{"compound": "Y2RuNi3", "space_group": "R-3m", "method": "hybrid DFT (HSE06)", "V/N [Å³/atom]": 15.6}
{"compound": "BaAu2In2", "space_group": "I4/mmm", "method": "PET-OMAD-S (machine-learned potential)", "V/N [Å³/atom]": 25.5, "experimental value": "BaAu2In2 (Pnma): volume = 25.51 Å³/atom (293 K, diffraction)"}
{"compound": "Au2CuIn2Sn", "space_group": "R3m", "method": "hybrid DFT (HSE06)", "V/N [Å³/atom]": 22.1}
{"compound": "Fr2KBiH2F4", "space_group": "I4/mmm", "method": "r²SCAN+D3(BJ)", "V/N [Å³/atom]": 22.1}
{"compound": "KInS", "space_group": "P2_1/m", "system": "+1% (001) biaxial strain", "method": "DFT (r2SCAN)", "V/N [Å³/atom]": 30.9}
{"compound": "BaIrGe", "space_group": "P4/nmm", "system": "+1.5% (001) biaxial strain", "method": "hybrid DFT (HSE06)", "remark": "doubtful: it relaxed to a cell whose proportions differ from the given one's by over 8%", "V/N [Å³/atom]": 29.8}
{"compound": "CuAgB2S2Se2", "space_group": "C2", "system": "+0.8% biaxial strain in the (010) plane", "method": "PET-OMat-S (machine-learned potential)", "V/N [Å³/atom]": 16.8}
{"compound": "TaNiGe", "space_group": "P-6m2", "method": "DFT-PBEsol", "V/N [Å³/atom]": 13.9}
{"compound": "SrNi2Si2N", "space_group": "I4/mmm", "method": "DFT (r2SCAN)", "V/N [Å³/atom]": 14.4}
{"compound": "RhNiCuSi", "space_group": "F-43m", "method": "DFT-PBEsol", "V/N [Å³/atom]": 11.6}
{"compound": "Hg3Zn3SeTe5", "space_group": "P3m1", "method": "DFT-PBEsol", "V/N [Å³/atom]": 30.2}
{"compound": "Pt4Ag", "space_group": "R-3m", "method": "EAM (force field)", "V/N [Å³/atom]": 15.2}
{"compound": "Sr3ZnN2O", "space_group": "P4/mmm", "method": "hybrid DFT (HSE06)", "V/N [Å³/atom]": 18.5}
{"compound": "InSb", "method": "DFT (LDA)", "V/N [Å³/atom]": 33.7, "experimental value": "volume = 33.98 Å³/atom (diffraction)"}
{"compound": "LaIr2Zn2B", "space_group": "P4/mmm", "method": "DFT (r2SCAN)", "V/N [Å³/atom]": 16.4}
{"compound": "RbAgBr2", "space_group": "R-3m", "method": "r²SCAN0+SOC", "V/N [Å³/atom]": 31.2}
{"compound": "ordered In0.5Ga0.5Sb", "space_group": "C222", "method": "DFT-PBEsol", "V/N [Å³/atom]": 24.8}
{"compound": "Mg2Rh3In", "space_group": "Cmmm", "system": "-0.75% uniaxial strain along [100]", "method": "DFT-PBEsol", "V/N [Å³/atom]": 15.1}
{"compound": "IrCrO4", "space_group": "Cmmm", "method": "SevenNet-0 (machine-learned potential)", "V/N [Å³/atom]": 10.8}
{"compound": "ordered GdCoSi2.5Ge0.5", "space_group": "Amm2", "method": "hybrid DFT (HSE06)", "V/N [Å³/atom]": 15.8}
{"compound": "Ba2BeAs2", "space_group": "Cmc2_1", "method": "hybrid DFT (HSE06)", "V/N [Å³/atom]": 30.7}
{"compound": "CsK2BiF6", "space_group": "R3", "system": "at 1.5 GPa", "method": "DFT (r2SCAN)", "V/N [Å³/atom]": 20.3}
{"compound": "CaMgYWO6", "space_group": "Cm", "method": "TM", "V/N [Å³/atom]": 12.6}
{"compound": "ordered TiGe0.5Si1.5", "space_group": "P4/nmm", "method": "PET-OMAD-S (machine-learned potential)", "V/N [Å³/atom]": 14.4}